Formula	Symmetry	System	Theory	Cell volume per atom [Å3/atom]	lab value
orthorhombic ZnSiN2	Pna21	+0.5% biaxial strain in the (001) plane	r2SCAN meta-GGA	10.4	-
triclinic In$_{5}$SnBiSb$_{2}$Te	P1	-	r2SCAN meta-GGA	36.4	-
cubic InB$_{3}$N$_{4}$	P-43m	-	PET-OMat-S (machine-learned potential)	8.2	-
trigonal BaZnAsH	P3m1	-	r2SCAN meta-GGA	20.6	-
tetragonal GeSi$_{3}$	P-4m2	-0.75% (001) biaxial strain	PET-OMAD-S (machine-learned potential)	20.4	-
scheelite-type hafnium germanate	-	-1.2% (001) biaxial strain	r2SCAN meta-GGA	10.2	unstrained HfGeO4 (I41/a): volume = 10.34 Å³/atom (diffraction)
In2Ga2P2SbAs	P2	-	DFT-LDA	24.8	-
orthorhombic ruthenium aluminide	Cmme	-	r2SCAN meta-GGA	13.7	RuAl (Pm-3m): volume = 13.39 Å³/atom (diffraction)
monoclinic SrH$_{2}$GeO$_{2}$BrCl	Cm	-	DFT (PBEsol)	16.3	-
tetragonal RbIF	I4/mmm	-	AM05	31.0	-
RbTlPdF3Br	Pm	-	DFT (PBEsol)	22.2	-
Sn4As7N	R3	-	HSE06 hybrid DFT	22.2	-
orthorhombic ScGeSe$_{3}$	Cmc2$_{1}$	+0.5% (010) biaxial strain	rVV10	25.0	-
cubic intermetallic BaSrAgBi	F-43m	2 GPa	r2SCAN meta-GGA	33.0	-
Ti4NiZn	P4/mmm	-	PET-OMat-S (machine-learned potential)	15.5	-
SrPbP	P4/nmm	at 3 GPa	HSE06 hybrid DFT	28.2	-